Computed values

tetragonal Ca2ThS3 (space group P4/nmm, no. 129) by DFT (r2SCAN) => density 4.87 g/cm³, energy above competing phases 21 meV/atom, cohesive energy 5.46 eV/atom, states at Fermi level 0.29 per eV per atom
orthorhombic Pd2TeCl2 (space group Ibam, no. 72) by r2SCAN+rVV10 => lowest optical vibration at Γ 14 cm⁻¹, highest vibration at Γ, with the longitudinal shift 323 cm⁻¹
PbI2 (space group Pbcn) by r2SCAN+rVV10 => volume 44.0 Å³/atom [measured: PbI2 (R-3m): volume 41.84 Å³/atom (diffraction)]
AgSbO3 (space group Fd-3m) by DFT (r2SCAN) => density 6.78 g/cm³, energy above competing phases -54 meV/atom, cohesive energy 3.94 eV/atom
Cs2In2Sb2O7 (space group P-3m1) by r2SCAN+rVV10 => formation energy -1.66 eV/atom
orthorhombic TlSrPS4 (space group Pnma, no. 62) by r2SCAN+rVV10 => formation energy -1.10 eV/atom
Sr2RhIr4B4 (space group Fmmm) by isotropic Eliashberg theory in r2SCAN => superconducting temperature by isotropic Eliashberg theory 8.1 K
rhombohedral SiBCP (space group R3m, no. 160) by hybrid DFT (HSE06) => calculated least direct gap 2.89 eV
alpha-CsSnBr3, temperature: 300 by PET-OMAD, anharmonic (SCPH), at 300 K (on a structure that the potential relaxed and DFT didn't) => volume at 300 K by SCPH in a learned potential 39.20 Å³ per atom
trigonal Li2CaS2 (space group P-3m1, no. 164) by r2SCAN+rVV10 => density 2.14 g/cm³, energy above competing phases 5 meV/atom, cohesive energy 4.22 eV/atom
Na2BaH3Cl (space group I4mm) by rev-vdW-DF2 => density 2.64 g/cm³
trigonal KAg3S2 (space group P-3m1, no. 164) by a fit to the RPA's screening (on r2SCAN's bands) => inverse range of the screening 1.16 Å⁻¹
tetragonal LaPt2Al2 (space group I4/mmm, no. 139) by DFT (r2SCAN) => magnetic moment 0.00 μB/atom
orthorhombic SnNBr (space group Pmmn, no. 59) by r2SCAN+rVV10 with independent particles and r2SCAN+rVV10's gap => electronic permittivity by independent particles 5.63, spread of the onset of absorption between polarisations 0.89 eV
NaP5 (space group P21/m) by DFT (r2SCAN) => electronic permittivity by r2SCAN 8.61
tetragonal K2Cd2SnAs (space group P4mm, no. 99) by DFT (r2SCAN) => density 4.62 g/cm³, energy above competing phases 35 meV/atom, cohesive energy 2.04 eV/atom, states at Fermi level 0.17 per eV per atom